Crystal	Space group	Case	observed	Functional	Remark	Result
TaNbTi2C3	R3m	-	-	PET-MAD-S 1.6 (machine-learned potential)	-	lowest q = 0 optical phonon frequency ν_opt (minus sign if imaginary) 87.80 1/cm
CaC2-type barium dioxide	-	-	a = 3.816, c = 6.851 Å (C11, tetragonal)	r2SCAN	doubtful: two programs disagree under PBEsol	lattice parameter c 6.858 Å; average nearest-neighbor distance 1.883 Å
rhombohedral SrCaRh3Zn	R3m	-	-	PBEsol	-	theoretical electronic band gap 0.00 eV
tetragonal Pt4Ag	I4/m	-	-	r2SCAN	without LO-TO splitting	highest-frequency Γ mode without LO–TO splitting 188 1/cm
monoclinic ordered Mg0.5Zn0.5S0.75Se0.25	Pm	-	-	PBEsol	-	static dielectric constant 8.1
Sr2Pd2SbAs	C2/m	-	-	optB88-vdW	-	theoretical electronic band gap 0.00 eV
tetragonal lanthanum fluoroselenide	-	-	-	PBEsol	without LO-TO splitting	highest-frequency Γ mode without LO–TO splitting 290 1/cm
tetragonal Ca2RhLiN	P4/mmm	-	-	r2SCAN+D3(BJ)-ATM	-	formation enthalpy -0.51 eV per atom
rhombohedral ordered GaP0.2As0.2Sb0.6	R3m	-	-	BEEF-vdW	without LO-TO splitting	highest-frequency Γ mode without LO–TO splitting 322 1/cm
rhombohedral B5PAs3Sb	R3m	-	-	PET-OMat-S+D3(BJ) (machine-learned potential)	-	Voigt–Reuss–Hill shear modulus 114.3 GPa; isotropic Young's modulus in the Voigt–Reuss–Hill (VRH) scheme 265.3 GPa; elastic stiffness constant C11 289.6 GPa; elastic stiffness constant C12 54.39 GPa; elastic stiffness constant C13 41.54 GPa; elastic stiffness constant C33 319.2 GPa
monoclinic LuScN2	C2/m	-	-	PBEsol	-	formation enthalpy -1.98 eV per atom
HfNiP	P-6m2	+2.4% biaxial strain in the (0001) plane, other dimensions held	-	PBEsol+DMFT	-	largest paramagnetic-state d-shell local moment at long times 0.035 μB; largest instantaneous d-shell magnetic moment 0.992 μB; mass enhancement m*/m 1.081
tetragonal Na2TeO4 (sodium tellurate(VI))	I4/mmm	-	Na2TeO4 (Pbcn): volume = 13.22 Å³/atom (diffraction)	mBEEF	-	atomic volume 12.8 Å^3/atom
cubic ScAgCd2	Fm-3m	in the unit cell of ScAgZn2	-	PBEsol	-	theoretical electronic band gap 0.00 eV
hexagonal YSF (yttrium sulfofluoride)	P-6m2	-	-	LDA	-	theoretical minimum direct band gap 1.472 eV
trigonal In4Bi	P-3m1	-	-	HSE06	without LO-TO splitting	highest-frequency Γ mode without LO–TO splitting 106 1/cm
hexagonal Sb2Te	P-3m1	+0.8% [1-100] uniaxial strain	-	r2SCAN	-	mean density of states in a window of roughly ±0.2 eV centred on E_F 0.070 states/eV per atom
GaGeP	P3m1	+3% shear strain between [0001] and [11-20]	-	r2SCAN	-	ΔE vs. the undeformed cell 3.008 meV/atom; shear component of the stress tensor 1.520 GPa
ZrNi2Si2	I4/mmm	-1.5% biaxial strain in the (110) plane	-	PBEsol	without LO-TO splitting	highest-frequency Γ mode without LO–TO splitting 519 1/cm
HfSi2GeO8	Cmm2	-	-	LDA	-	mean high-frequency relative permittivity 4.154; static refractive index n(0) averaged over directions 2.038
monoclinic AgSr2Br5	C2/c	-	-	r2SCAN	-	lowest q = 0 optical phonon frequency ν_opt (minus sign if imaginary) 31.11 1/cm; mean high-frequency relative permittivity 3.608; static refractive index n(0) averaged over directions 1.899
hexagonal IrB (iridium monoboride)	P-6m2	-	-	MACE-MPA-0 (machine-learned potential)	-	relative total energy (P4/nmm phase taken as zero) -17.54 meV/atom
monoclinic ordered Hf0.5Zr0.5S2	C2/m	-3% [010] uniaxial strain	-	HSE12s	-	theoretical electronic band gap 1.40 eV
monoclinic ordered Zn0.5Cd0.5Ga2O4	C2/m	-	-	r2SCAN	-	maximum zone-centre phonon frequency ω_max of the modelled cell 701.0 1/cm; excess enthalpy over a mechanical mixture of Imma ZnGa2O4 and Imma CdGa2O4 12.34 meV/atom